Computed values

1. ZrSc₃N (space group P4/nmm, no. 129): r²SCAN density 4.22 g/cm³, energy above competing phases 63 meV/atom, cohesive energy 5.33 eV/atom, states at Fermi level 0.87 per eV per atom
2. Li₄O₃ (space group P6₃mc, no. 186): r²SCAN formation energy -1.7 eV/atom
3. BiNbO4 (space group P21): HSE calculated least direct gap 4.15 eV, calculated band gap with spin-orbit coupling 3.54 eV [experiment: BiNbO4 (phase not stated): band gap = 3.5 eV; BiNbO4 (P-1): optical gap = 3.36 eV (at an unstated temperature, by diffuse reflectance, on a polycrystal)]
4. Fe₃Ag₄LiF₁₄ (space group R3̄m, no. 166): r²SCAN (remark: the magnetic order is undecided) magnetic moment 0.2 μB/atom
5. KNa2MnGa2O6(OH)4 (space group P1): r²SCAN bulk modulus 33 GPa
6. Cr₃CaCs₄I₁₂ (space group Im3̄, no. 204): r²SCAN+rVV10 bulk modulus 21 GPa
7. InIrO (space group P-3): r²SCAN formation energy -0.9 eV/atom
8. Bi₃O₄ (space group I4/mmm, no. 139): r²SCAN+rVV10 magnetic moment 0.0 μB/atom